{"compound": "tellurium-I", "method": "r²SCAN+rVV10", "remark": "without LO-TO splitting", "top optical phonon [cm-1]": 137, "observed": "highest zone-centre phonon = 140 cm⁻¹ (trigonal, 300 K, Raman scattering)"}
{"compound": "tetragonal NiCuAl2", "space_group": "P4/mmm", "method": "revPBE", "elastic Debye temperature [K]": 463.4}
{"compound": "2H-WTe2", "space_group": "P63/mmc", "system": "-3% biaxial strain in the (0001) plane", "method": "DFT (LDA)", "calculated band gap [eV]": 0.62, "observed": "WTe2 (1T', 6-layer polytype): band gap = 0.06 eV (quantum spin Hall monolayer on bilayer graphene/6H-SiC, ARPES)"}
{"compound": "triclinic H2TeO3", "space_group": "P1", "method": "DFT-PBEsol", "volume [Å³/atom]": 11.0}